Computed values

* chalcopyrite silver gallium disulfide: DFT-PBEsol (remark: without LO-TO splitting) highest phonon wavenumber at q = 0 (without LO–TO splitting) 351 cm-1 [lab value: highest zone-centre phonon 368.3 cm⁻¹ (E(TO) mode)]
* Zn₂Sn₂C₃ [#160]: DFT-PBE formation energy from the elements 1.0 eV atom⁻¹
* antiperovskite Sc₃TlC: WC volume 18 Å^3/atom
* Cu₂TlTe₂ [#139], -0.5% biaxial strain in the (001) plane: DFT-PBE volume 25 Å^3/atom
* GaAl5P6 [Cm], +3% biaxial strain in the (100) plane: DFT (LDA) me* 0.37 m0
* NiAl (nickel monoaluminide) [#187]: DFT-PBEsol volume 12 Å^3/atom [lab value: NiAl (Pm-3m): volume 11.96 Å³/atom (diffraction)]
* Au₃InBi₄ [#164]: PET-MAD-S 1.6 (machine-learned potential) polycrystalline shear modulus in the Voigt-Reuss-Hill approximation 15.55 GPa, VRH Young's modulus 43.11 GPa, single-crystal elastic constant C11 83.68 GPa, single-crystal elastic constant C12 59.12 GPa, single-crystal elastic constant C13 51.20 GPa, single-crystal elastic constant C33 78.23 GPa
* Pb5SeTe4 [I4/mmm]: DFT-PBEsol calculated electronic band gap 0.4 eV